DFT results

Q: What does r²SCAN give for PbCrO4 (space group P21/c)?
A: The ΔEf is -1.77 eV atom⁻¹.
Experiment gives it a formation enthalpy of -926.8 kJ/mol, or -1.601 eV/atom (298 K, solution calorimetry by Dellien et al.).

Q: What does r2SCAN+rVV10 give for layered MnLi2O3?
A: The ΔEf is -2.30 eV atom⁻¹.
When it is measured, the formation enthalpy is -1230 kJ/mol (powder, quoted experimental value).

Q: What does optB86b-vdW give for Mg2NF (space group I41/amd)?
A: The ΔEf is -1.96 eV atom⁻¹.

Q: What does r²SCAN give for AgCa2Sr (space group Cmcm, no. 63)?
A: The ΔEf is -0.16 eV atom⁻¹.

Task: estimate the r2SCAN+rVV10 result for Ba5Sb2O2 (space group P4/mmm, no. 123).
Answer: ΔEf -2.00 eV atom⁻¹

Q: What does HSE06+D3 give for ZnK4As2 (space group R-3m, no. 166)?
A: The ΔEf is -0.50 eV atom⁻¹.

Task: estimate the r²SCAN result for TaAlO4 (space group C2/m, no. 12).
Answer: ΔEf -3.20 eV atom⁻¹

Task: estimate the r2SCAN+rVV10 result for InTe5 (space group Cm).
Answer: ΔEf -0.08 eV atom⁻¹

Task: estimate the r2SCAN+U result for V3HfO9 (space group Cc, no. 9).
Answer: ΔEf -2.69 eV atom⁻¹

Task: estimate the r2SCAN+rVV10 result for stannite-type InZn2CuSe4.
Answer: ΔEf -0.68 eV atom⁻¹

Q: What does r2SCAN+rVV10 give for IrSbSe4 (space group P21/c, no. 14)?
A: The ΔEf is -0.24 eV atom⁻¹.

Task: estimate the r2SCANh result for W2CaO6 (space group Cmcm, no. 63) (treated as non-magnetic).
Answer: ΔEf -2.46 eV atom⁻¹